compound & symmetry & case & functional & remark & result & expt. \\
\hline
AsGa$_4$P$_3$ & P$\bar{4}$3m & +1.2% uniaxial strain along [110] & GGA-PBE & - & calculated band gap E$_g$ 1.07 eV & GaP0.75As0.25 (alloy, F-43m): band gap 2.12 eV (300 K, indirect, single-crystal epitaxial film, optical measurement) \\
Mo$_2$N$_3$W & P6$_3$/mmc & - & SevenNet-0 (machine-learned potential) & - & Debye temperature from elastic constants 523.6 K & - \\
In4Sb3As & P-43m & - & GGA-PBE & - & theoretical Vickers hardness (H$_v$, empirical model) 2.946 GPa; polycrystalline P-wave velocity 3.483 km s⁻¹; shear sound speed (polycrystalline) 1.905 km s⁻¹; Debye temperature from elastic constants 193.8 K & - \\
Pb2HfTaO6 & P4/mmm & - & GGA-PBE & - & DOS within ~0.2 eV of E$_F$ 0.326 states/eV per atom & - \\
vacancy-ordered double perovskite Cl$_6$Rb$_2$Sn & Fm$\bar{3}$m & - & GGA-PBE & - & average volume per atom 31.0 Å3/atom & volume 28.94 Å³/atom (diffraction) \\
marcasite-type NiSb$_2$ & - & +1.2% biaxial strain in the (001) plane & GGA-PBE & - & average volume per atom 21.9 Å3/atom & unstrained NiSb2 (Pnnm): volume 20.95 Å³/atom (diffraction) \\
Co$_2$Fe$_5$Ni$_2$Pt & P4/mmm & - & PET-OMat-S (machine-learned potential) & - & minimum optical phonon frequency ω$_{min}$ at the Γ point (imaginary modes negative) 69.47 cm-1 & - \\
LiFeMnO4 & Imma & - & r²SCAN & - & net spin moment 1.11 μB per atom & - \\
C$_2$SiZr & Pm & - & GGA-PBE & doubtful: it includes the strain energy of another functional's geometry & formation energy per atom -0.25 eV atom⁻¹ & - \\
HfO$_8$Zr$_3$ & C2/c & - & GGA-PBEsol & - & lattice constant a 7.159 Å; unit-cell parameter b 20.68 Å; unit-cell edge length c 5.062 Å; crystal density 7.271 g/cm^3; average nearest-neighbor distance 2.071 Å; lattice parameter β (conventional cell) 135.0 ° & - \\
MoS$_4$W & P$\bar{6}$m2 & - & HSE06@PBE & - & calculated band gap E$_g$ 1.29 eV & MoS4W (alloy, P63/mmc): band gap 1.4 eV (photoluminescence at ambient conditions) \\
hcp Lu & - & +3% biaxial strain in the (0001) plane & r²SCAN & - & lattice constant a 3.613 Å; unit-cell edge length c 5.404 Å; crystal density 9.511 g/cm^3; average nearest-neighbor distance 3.414 Å; minimum distance from Lu to its nearest neighbors 3.414 Å; longest Lu–neighbour distance in the first coordination sphere 3.613 Å & unstrained Lu (hcp, P63/mmc): a = 3.5, c = 5.56 Å (298 K), density 9.84 g/cm³ \\
rock-salt BrNa & - & - & r²SCAN & - & melting temperature 974.6 K & melting point 1028 K \\
SnSi3Ge4 & P-4m2 & +1.6% uniaxial strain along [001], other dimensions held & GFN1-xTB (tight binding) & without LO-TO splitting & top zone-centre optical mode 332 cm-1 & - \\
B2 FeTi & - & - & GGA-PBEsol & - & Fermi-surface average of v$_F$ 4.230 10⁵ m/s; polycrystalline shear modulus in the Voigt-Reuss-Hill approximation 101.9 GPa; isotropic Young's modulus in the Voigt–Reuss–Hill (VRH) scheme 263.4 GPa; elastic stiffness coefficient c$_{11}$ 417.6 GPa; elastic stiffness coefficient c$_{12}$ 107.8 GPa; elastic stiffness coefficient c$_{44}$ 76.54 GPa & C11 310 GPa (B2 (CsCl type), ultrasonic resonance and velocity), C12 86 GPa (B2 (CsCl type), ultrasonic resonance and velocity), C44 74.9 GPa (B2 (CsCl type), ultrasonic resonance and velocity) \\
MoReS$_2$Se$_2$ & - & 2D sheet & DFT-LDA & - & DOS within ~0.2 eV of E$_F$ 0.449 states/eV per atom & - \\